First-principles data

Compound, Space group, System, Method, Remark, Result, lab value
trigonal Cr6S, "P-31m, trigonal", -, BLYP, -, volume 13 Å³ per atom, -
monoclinic ordered Sn0.2Si0.2Ge0.6, "C2/m, monoclinic", -, r2SCAN, -, volume 24 Å³ per atom, -
BeHg3Te4, P-43m, -, HISS+SOC, -, volume 31 Å³ per atom, -
Na3GaI4, I4/mmm, -, r2SCAN, -, computed band gap 2.4 eV, -
Fe2SnGe, Immm, -, AM05, -, volume 13 Å³ per atom, -
tetragonal ordered LaW2Si0.5Ge1.5C, "I4mm, tetragonal", +1.6% strain applied along the [110] axis, PET-MAD-S 1.6 (machine-learned potential), -, volume 17 Å³ per atom, -
CaCu2GeSi, I4mm, -, PBEsol, -, resistivity at 300 K 9 μΩ cm, -
tetragonal CaMgPtGe2, "I-4m2, tetragonal", -, PET-OMat-S (machine-learned potential), without LO-TO splitting, highest zone-center phonon frequency 285 cm⁻¹, -
triclinic ordered PbHf0.5Zr0.5O3, "P1, triclinic", -, PBEsol, without LO-TO splitting, highest zone-center phonon frequency 772 cm⁻¹, -
rhombohedral zinc metasilicate (ZnSiO3), "R3c, rhombohedral", -, rigid-ion Morse (force field), -, volume 9 Å³ per atom, ZnSiO3 (C2/c): volume = 11.05 Å³/atom (diffraction)
orthorhombic Mg3STe2, "Imm2, orthorhombic", -, LDA, doubtful: it includes the strain energy of another functional's geometry, formation energy -1.0 eV per atom, -
tetragonal V6Zn2C, "I4/mmm, tetragonal", -, LDA, -, density of states within about 0.2 eV of the Fermi level 0.708 states/eV per atom, -
MgCd4S5, I-4m2, -, r2SCAN, -, elastic constant C13 54.72 GPa; elastic constant C33 72.82 GPa; elastic constant C44 26.84 GPa; Poisson's ratio (Hill average) 0.367; longitudinal speed of sound in a polycrystal 4.476 km/s; transverse speed of sound in a polycrystal 2.050 km/s, -
monoclinic CoNiCu4, "P2/m, monoclinic", -, LDA, -, net magnetic moment 0.3 μB per atom, -
cubic NbCoSi, "F-43m, cubic", +3% strain applied along the [111] axis, r2SCAN, -, lattice constant a 5.624 Å; density 6.726 g/cm³; mean distance to the nearest neighbour 2.416 Å; shortest distance from Si to its first shell of neighbours 2.414 Å; longest distance from Si to its first shell of neighbours 2.497 Å; mean transverse strain -0.769 %, -
tetragonal Nb2Pt, "I4/mcm, tetragonal", at the lattice parameters of Nb2Co, optB88-vdW, -, density of states within about 0.2 eV of the Fermi level 0.976 states/eV per atom, -